Sr4Fe4O11 (Cmmm): calculated and measured properties

Volume
- experiment: 12.17 Å³/atom (diffraction)
- calculated, MACE-MPA-0 (machine-learned potential): 12.8 Å³/atom
- calculated, r2SCAN meta-GGA: 12.06 Å³/atom
- calculated, DFT (PBEsol): 11.56 Å³/atom
- calculated, r2SCAN+U: 12.19 Å³/atom